Calculated properties

Formula	Space group	System	experimental value	Functional	Remark	Result
CrNbO4 (chromium niobate)	Cmmm	ferromagnetic order	-	r²SCAN	doubtful: it includes the strain energy of another functional's geometry	formation energy from the elements -2.68 eV/atom
Ag1 B2 C2 Li1	P-3m1	-	-	revPBE	-	D(E) averaged from about 0.2 eV below to about 0.2 eV above EF 0.035 states/eV per atom
YNbO4 (yttrium niobate)	P2_1/c	-0.5% (100) biaxial strain	-	GGA-PBEsol	doubtful	effective mass of electrons 0.65 m₀
γ''-iron mononitride	-	-1.2% (001) biaxial strain	unstrained FeN (F-43m): volume 9.99 Å³/atom (diffraction)	r²SCAN	-	cell volume per atom 9.2 Å3/atom